First-principles data

Task: estimate the r2SCAN+rVV10 result for Sn$_8$Cd$_7$Cu$_{16}$EuTe$_{24}$S$_8$ in Cm, monoclinic.
Answer: average volume per atom 27.5 Å³ per atom

Task: estimate the r2SCAN+rVV10 result for Al$_2$GaBC$_3$ in P6$_3$mc, hexagonal.
Answer: average volume per atom 11.5 Å³ per atom

Q: What does DFT-r2SCAN give for PtCa$_2$ in Fm$\bar{3}$m, cubic?
A: The average volume per atom is 27.8 Å³ per atom.

Q: What does DFT-r2SCAN give for MgZn(CN2)2 in I212121?
A: The average volume per atom is 13.4 Å³ per atom.

Q: What does DFT-r2SCAN give for Ir$_8$Cs$_3$O$_{16}$ in C2/m, monoclinic?
A: The average volume per atom is 17.4 Å³ per atom.

Q: What does DFT-r2SCAN give for W$_{10}$Ti$_3$C$_{13}$ in P$\bar{6}$, hexagonal?
A: The average volume per atom is 10.5 Å³ per atom.

Q: What does r2SCAN+D4 give for Fr$_3$SbTe$_3$ in R3m, rhombohedral?
A: The average volume per atom is 49.1 Å³ per atom.

Task: estimate the DFT-r2SCAN result for Mo5Os4Ir15 in P-3m1.
Answer: average volume per atom 14.3 Å³ per atom

Q: What does DFT-r2SCAN give for ZnCu$_4$ in Immm, orthorhombic (ISPIN = 1)?
A: The average volume per atom is 11.8 Å³ per atom.

Task: estimate the r2SCAN+rVV10 result for CrTlTe$_2$ in R$\bar{3}$m, rhombohedral.
Answer: average volume per atom 28.1 Å³ per atom

Task: estimate the r2SCAN+D4 result for Bi$_4$O$_7$ in P$\bar{1}$, triclinic.
Answer: average volume per atom 15.4 Å³ per atom
As measured, Bi4O7 (P-1) has a volume of 15.47 Å³/atom (diffraction).

Q: What does DFT-r2SCAN give for NiCo$_3$ in Pmma, orthorhombic?
A: The average volume per atom is 10.6 Å³ per atom.

Q: What does DFT-r2SCAN give for V$_3$HfO$_6$ in R3, rhombohedral?
A: The average volume per atom is 10.8 Å³ per atom.

Q: What does DFT-r2SCAN give for CrRbO$_2$ in R$\bar{3}$m, rhombohedral?
A: The average volume per atom is 13.0 Å³ per atom.

Task: estimate the r2SCAN+rVV10 result for ordered W$_{1.5}$Mo$_{0.5}$S$_7$ in P3m1, trigonal.
Answer: average volume per atom 19.9 Å³ per atom

Task: estimate the HSEsol result for In$_{24}$Ag$_7$GeBAs$_{16}$Se$_{15}$ in Cm, monoclinic.
Answer: average volume per atom 27.2 Å³ per atom

Q: What does DFT-HSE06 give for BaLiNaGeO$_4$ in I$\bar{4}$, tetragonal?
A: The average volume per atom is 13.8 Å³ per atom.

Q: What does DFT-r2SCAN give for Ti$_4$Cu$_3$NaO$_{12}$ in Im$\bar{3}$, cubic?
A: The average volume per atom is 9.9 Å³ per atom.

Task: estimate the DFT-r2SCAN result for LiY7SnSi7 in Pmmn.
Answer: average volume per atom 21.9 Å³ per atom

Q: What does r2SCAN+rVV10 give for Hg$_2$P$_2$Se$_6$ in C2/m, monoclinic?
A: The average volume per atom is 27.1 Å³ per atom.
In the lab, Hg2P2Se6 (C2/c) shows a volume of 25.06 Å³/atom (diffraction).

Q: What does DFT-r2SCAN give for MnCd$_2$MgTe$_4$ in I$\bar{4}$, tetragonal?
A: The average volume per atom is 34.0 Å³ per atom.

Q: What does r2SCAN+rVV10 give for ScSbO$_4$ in I4$_1$md, tetragonal?
A: The average volume per atom is 11.8 Å³ per atom.

Q: What does DFT-r2SCAN give for Ta$_4$Ag$_3$NaO$_{12}$ in R3c, rhombohedral?
A: The average volume per atom is 12.1 Å³ per atom.

Task: estimate the r2SCAN+rVV10 result for Li3B13N13 in Pm.
Answer: average volume per atom 8.9 Å³ per atom